Simulation summary

| crystal | symmetry | system | functional | remark | result | measured |
|---|---|---|---|---|---|---|
| L10 iron palladium | P4/mmm, no. 123 | magnetic moments reversed on every other (110) plane | DFT (PBE) | - | largest on-site spin moment 2.673 μ_B | FePd (P4/mmm): ordered moment 3.01 μB (for Fe, extrapolated from room temperature to 0 K, by neutron diffraction) |
| NaCl-type indium(III) arsenide | - | - | PET-MAD-S 1.6 (machine-learned potential) | - | mean atomic volume 23.0 A^3/atom | InAs (F-43m): volume 27.79 Å³/atom (diffraction) |
| ordered In$_{0.25}$Ga$_{0.75}$Se$_{0.5}$S$_{0.5}$ | P3m1, no. 156 | P = 6 GPa | PBE+D3(BJ) | - | theoretical E$_g$^dir 1.230 eV | - |
| orthorhombic perovskite barium titanium oxide | - | - | DFT (PBEsol) | - | ε$_∞$ (isotropic average) 5.568; static refractive index n(0) averaged over directions 2.360 | refractive index 2.395 (orthorhombic, at 589 nm, least principal value); BaTiO3 (P4mm): electronic permittivity 5.8 (from n squared) |
| ordered Ge$_{0.25}$Si$_{0.75}$O$_2$ | Cmmm, no. 65 | +0.5% (001) biaxial strain | DFT (PBEsol) | - | mean atomic volume 8.3 A^3/atom | - |
| Ba$_2$SrTeO$_6$ | R$\bar{3}$, no. 148 | - | r2SCAN meta-GGA | - | average electron effective mass 0.47 m0 | - |
| TaMo | Cmmm | -0.8% biaxial strain in the (001) plane | EAM (force field) | - | mean atomic volume 16.5 A^3/atom | - |
| TiMoAl$_4$ intermetallic | F222, no. 22 | - | vdW-DF2 | doubtful: it includes the strain energy of another functional's geometry | heat of formation -0.17 eV per atom | - |
| L12 LuAl$_3$ | - | (001) in-plane biaxial strain of +2%, no out-of-plane cell relaxation | r2SCAN meta-GGA | doubtful | ⟨v$_F$⟩ 7.371 10⁵ m/s | - |
| Si2GeSn | P3m1 | +0.75% uniaxial strain along [11-20] | DFT (PBE) | - | lattice parameter a 4.118 Å; unit cell dimension c 6.794 Å; crystallographic density D$_x$ 4.099 g/cm^3; average nearest-neighbor distance 2.488 Å; shortest Sn–neighbor distance in the first coordination shell 2.566 Å; longest Sn bond length in the first coordination shell 2.629 Å | - |
| ordered W$_{0.75}$Mo$_{0.25}$SSe | Cm, no. 8 | (100) in-plane biaxial strain of +1.6%, no out-of-plane cell relaxation | SevenNet-l3i5+D3(BJ) (machine-learned potential) | - | strain energy E$_s$ 6.908 meV/atom; avg. in-plane stress (+ = tension) 3.630 GPa | - |
| TaCr$_4$CN$_4$ | P3m1, no. 156 | - | rSCAN | - | average DOS within approximately ±0.2 eV of the Fermi level 0.574 states/eV per atom | - |
| ordered Ga$_{0.25}$Al$_{0.75}$As | Pm, no. 6 | - | mBJ | - | theoretical VBM–CBM gap 1.81 eV | Ga0.25Al0.75As (alloy, F-43m): band gap 2.0 eV (300 K, indirect, Schottky barrier photoresponse) |
| ordered Ba$_{0.5}$Sr$_{0.5}$TiO$_3$ | P4/mmm, no. 123 | +0.75% strain applied along the [001] axis | PET-OMAD-S (machine-learned potential) | - | mean atomic volume 12.2 A^3/atom | - |
| InFeNAs | P3m1, no. 156 | - | DFT (PBEsol) | - | heat of formation 0.06 eV per atom | - |
| Cd3Zn5S8 | P3m1 | - | PBEsol+D3 | - | average electron effective mass 0.16 m0 | - |
| Heusler LiAg2Sn | Fm-3m | - | r2SCAN meta-GGA | - | elastic stiffness constant C$_{44}$ 44.59 GPa; Poisson's ratio ν$_H$ in the Hill approximation 0.369 | - |
| B$_6$AlSb$_7$ | R3, no. 146 | - | SevenNet-l3i5 (machine-learned potential) | - | mean atomic volume 20.0 A^3/atom | - |
| TaMoB$_2$ (tantalum molybdenum boride) | R$\bar{3}$m, no. 166 | - | DFT (PBE) | - | crystallographic density D$_x$ 10.69 g/cm^3; average nearest-neighbor distance 2.250 Å; lattice parameter a 3.195 Å; unit cell dimension c 15.73 Å; average distance from the Mo site to its 6 nearest neighbors 2.237 Å | - |
| CaNb$_2$O$_6$ (calcium metaniobate) | P4$_2$/mnm, no. 136 | -1.2% (001) biaxial strain | r2SCAN meta-GGA | - | m$_h$* (harmonic average over directions) 2.270 m0; strain energy E$_s$ 4.060 meV/atom; avg. in-plane stress (+ = tension) -3.978 GPa | - |
| RhCu3 | Cmmm | +0.75% biaxial strain in the (001) plane | DFT (PBEsol) | - | longest Rh bond length in the first coordination shell 2.623 Å; (001) out-of-plane strain -0.691 % | - |
| SI$_2$ (sulfur diiodide) | P4$_2$/mnm, no. 136 | - | rev-vdW-DF2 | - | elastic stiffness constant C$_{44}$ 0.31 GPa | - |
| kyawthuite (bismuth antimonate) | - | -1% (001) biaxial strain | DFT (PBEsol) | - | lattice parameter a 11.88 Å; b-axis length 4.887 Å; unit cell dimension c 5.543 Å; crystallographic density D$_x$ 8.445 g/cm^3; average nearest-neighbor distance 2.013 Å; shortest Bi–neighbor distance in the first coordination shell 2.170 Å | BiSbO4 (C2/c): b = 4.889 Å (powder XRD, on the paper's own axes) |
| Si9C | Imm2 | +4.5% shear strain between [001] and [010] | DFT (PBEsol) | - | average nearest-neighbor distance 2.172 Å; shortest C–neighbor distance in the first coordination shell 1.906 Å; longest C bond length in the first coordination shell 2.083 Å | - |